PET-OMat-S+D3(BJ) (machine-learned potential) run on BiSbTe3 [No. 160], 1.5 GPa finished: mean atomic volume = 31.6 Å3/atom
PBEsol run on alpha-PbO2-type stannic oxide [No. 60] finished: mean atomic volume = 12.0 Å3/atom; vs experiment: SnO2 (P42/mnm): volume = 11.91 Å³/atom (diffraction)
PBE run on W6C5 [No. 12] finished: mean atomic volume = 11.0 Å3/atom
PBEsol run on Cs3Cl2Br [No. 71], under uniaxial strain of -3.6% in the [100] direction finished: mean atomic volume = 42.4 Å3/atom